{"compound": "orthorhombic V₂C", "system": "interstitial bromine", "method": "DFT (r2SCAN)", "change in cell volume induced by one extra bromine atom [Å³]": 18.1, "net cell magnetic moment change ΔM for one added Br atom [μ_B]": 0.00}
{"compound": "HfIn₇Ag₈Te₈Se₈", "space_group": "C2", "method": "r2SCAN+rVV10", "modulus of rigidity (G) [GPa]": 11, "Young's modulus of elasticity [GPa]": 31}
{"compound": "CuSbSe", "space_group": "Pnma", "system": "(3 0 1)-oriented surface", "method": "r2SCAN+rVV10", "surface energy [J m-2]": 0.5}
{"compound": "Zn16Si6BPO40", "space_group": "Cm", "system": "no spin", "method": "DFT (r2SCAN)", "cell volume per atom [A^3/atom]": 13}
{"compound": "Pt₅Y₃", "space_group": "P6̄2m", "method": "DFT (r2SCAN)", "modulus of rigidity (G) [GPa]": 39, "Young's modulus of elasticity [GPa]": 106}
{"compound": "TmKO₂", "space_group": "R3̄m", "method": "DFT (r2SCAN)", "formation energy of the most stable exchange antisite pair [eV]": 3.83}
{"compound": "Li2SiO3", "space_group": "Cmc21", "method": "DFT (r2SCAN)", "depth of the hole polaron level [eV]": 2.44, "self-trapping energy E_ST of a hole [eV]": 0.85, "depth of the self-trapped hole level on O [eV]": 2.44}
{"compound": "HoK₂F₅", "space_group": "Pnma", "system": "(1 0 1)-oriented surface", "method": "HSE06, as a correction to r2SCAN+rVV10", "remark": "4f levels left out", "HSE06 ionization potential [eV]": 8.68, "depth of the HSE06 conduction band minimum below the vacuum level [eV]": -0.67}
{"compound": "Ni2MnAl", "space_group": "Fm-3m", "method": "r2SCAN+rVV10", "heat of formation [eV/atom]": -0.5, "experimental value": "Ni2MnAl (alloy, Pm-3m): formation enthalpy -128 kJ/mol (high-temperature direct reaction calorimetry)"}
{"compound": "MnK₂O₄", "space_group": "Pnma", "system": "(0 0 1)-oriented surface", "method": "DFT (r2SCAN)", "surface energy [J m-2]": 0.3}
{"compound": "NbNiSi", "space_group": "Pnma", "system": "(112) surface, no spin", "method": "r2SCAN+rVV10", "surface energy [J m-2]": 2.8}
{"compound": "ZnAg₂GeTe₃Se", "space_group": "Cm", "method": "hybrid DFT (HSE06)", "calculated band gap [eV]": 0.4}
{"compound": "Ni₃La₇", "space_group": "P6₃mc", "method": "DFT (r2SCAN)", "B_0 [GPa]": 42}
{"compound": "Cd(C₄H₄N₂)(SCN)₂", "space_group": "C2/m", "method": "r2SCAN+D4", "density [g/cm^3]": 2.19, "energy above the lowest-energy combination of other phases [meV/atom]": 263}
{"compound": "AlNb₄C₃ MAX phase", "system": "(101̄1)-oriented surface", "method": "DFT-PBEsol", "surface energy [J m-2]": 2.6}
{"compound": "Zn₂HgMgS₄", "space_group": "I4̄2m", "method": "r2SCANh", "cell volume per atom [A^3/atom]": 22}
{"compound": "ordered AgI₀.₈Cl₀.₂", "space_group": "R3m", "method": "r2SCAN+rVV10", "magnetization M [μB per atom]": 0.0}
{"compound": "ZrUC₂", "space_group": "R3̄m", "system": "(101̄4)-oriented surface", "method": "DFT (r2SCAN)", "remark": "on (10−14), O next to U, H to C", "r2SCAN final-state (FS) energy of H₂O split into neighbouring adsorbates [eV]": -1.65}
{"compound": "Ga₂Sr₃O₆", "space_group": "R3̄c", "system": "(011̄2)-oriented surface", "method": "DFT (r2SCAN)", "remark": "may be polar", "surface energy [J m-2]": 1.2}
{"compound": "VCaP₂O₇", "space_group": "P1̄", "system": "(0 0 1)-oriented surface", "method": "HSE06, as a correction to r2SCAN+U", "HSE06 ionization potential [eV]": 5.41, "depth of the HSE06 conduction band minimum below the vacuum level [eV]": 1.18}
{"compound": "MgCu2-type Fe₂Y", "method": "DFT (r2SCAN)", "largest atom-resolved magnetic moment [μ_B]": 2.58, "saturation magnetisation μ_0M_s [T]": 0.86, "absolute value of the spin polarization at E_F [%]": 75, "energy by which FM order is favored over the best competing order [meV per magnetic atom]": 81, "experimental value": "ordered moment 1.77 μB (cubic, for Fe, from net magnetization and neutron Y moment), saturation moment per atom 0.967 μB (0 K)"}
{"compound": "Heusler SnMnNi₂", "space_group": "Fm3̄m", "system": "(1 1 0)-oriented surface", "method": "RPBE", "remark": "on (110), next to Mn and Ni", "E_a(H₂(g) dissociative adsorption, RPBE) [eV]": 0.50, "E_TS for H₂ dissociation in RPBE [eV]": 0.50, "RPBE dissociative adsorption energy of H₂ (adjacent fragments) [eV]": -0.93}
{"compound": "ZrMoGe", "space_group": "Pnma", "method": "r2SCAN+rVV10", "density [g/cm^3]": 8.30, "energy above the lowest-energy combination of other phases [meV/atom]": -30, "cohesive energy [eV/atom]": 6.02, "density of states at the Fermi level [per eV per atom]": 0.40}
{"compound": "Ca₅B₃N₆", "space_group": "Im3̄m", "method": "DFT (r2SCAN)", "cell volume per atom [A^3/atom]": 14}